Formula & Symmetry & System & Functional & Remark & Result & experiment \\
\hline
V$_3$Mn$_2$Al$_2$ & No. 166 & neutral Al vacancy defect (Va$_{\mathrm{Al}}$), 28-atom supercell & MGGAC & doubtful: the cells may be in different spin or electronic states, so their differences needn't come from the stated change & DOS spin polarization near E$_F$ 24.27 %; total spin moment m$_s$ of the cell 9.073 Bohr magnetons & - \\
BaNd$_2$CoO$_5$ & No. 71 & - & PBEsol+SOC & - & electronic density of states near the Fermi level (within about 0.2 eV) 1.115 states/eV per atom; highest spin magnetic moment among all atomic sites 2.753 Bohr magnetons; maximum absolute site-resolved orbital moment m$_{orb}$ 1.848 Bohr magnetons & ordered moment = 3.08 μB (for Co, 1.5 K, neutron powder diffraction) \\